DFT results

At the DFT-PBE level, a neutral Ta vacancy in Ta3Ni2Si (space group Fd-3m) (24-atom cell) shows a density of electronic states g(E) within roughly 0.4 eV on either side of the Fermi level of 0.869 states/eV per atom.
At the DFT-PBE level, a neutral Fe monovacancy (VFe) in half-Heusler FeNbSb (24-atom cell, from the pure elements) shows a defect formation enthalpy ΔHf of 2.8 eV.
According to PET-MAD-S 1.6 (machine-learned potential), the SnIn2(010) surface (space group C2/m) (6.7 Å film) has a surface energy per unit area of 0.3 J/m^2.
At the DFT-PBEsol level, the GaP(110) surface (7.7 Å film) shows an E_vac − E_CBM of 4.2 eV. As measured, it has an electron affinity of 3.74 eV ((110) face, photoemission ionisation energy less the band gap).
At the GW (G₀W₀@PBE) level, GaAlIn2O6 (space group R3) shows a theoretical bandgap energy of 3.6 eV.
According to r2SCAN+D3(BJ), neutral H in an interstitial position (H_i) in GaInSe2 (space group P-3m1) (32-atom cell) (remark: doubtful: the moment doesn't fit the electron count, so bands are partly filled on this k-mesh) has a total spin magnetic moment of the cell of 0.667 μ_B and a highest spin magnetic moment among all atomic sites of 0.118 μ_B.
According to HSE06@PBE, a (110) film of LiI (about 11 Å thick, with Cl for the outermost I) has a theoretical bandgap energy of 3.8 eV.
According to SevenNet-l3i5+D3(BJ) (machine-learned potential), the B3 AlP(110) surface (5.8 Å film) has a surface energy per unit area of 1.2 J/m^2.
At the DFT-PBEsol level, substitutional In on the Cd site (InCd) (next to 3 S and 1 Se) in Cd2HgS2Se (space group P3m1) (25% In) (remark: doubtful) shows a total spin magnetic moment of the cell of 0.000 μ_B and a highest spin magnetic moment among all atomic sites of 0.000 μ_B.
At the DFT (LDA) level, the hexagonal MnTe(11-20) surface (8.4 Å film) (remark: not the ground state) shows a magnetic moment of 2.1 μ_B/atom.
At the DFT-PBEsol level, the InNi2La2(100) surface (space group P4/mbm) (3.8 Å film) shows an electron work function of 2.5 eV.
At the DFT (r2SCAN) level, the Li3Hg(110) surface (space group Fm-3m) (9.2 Å film) shows a density of electronic states g(E) within roughly 0.2 eV on either side of the Fermi level of 0.468 states/eV per atom.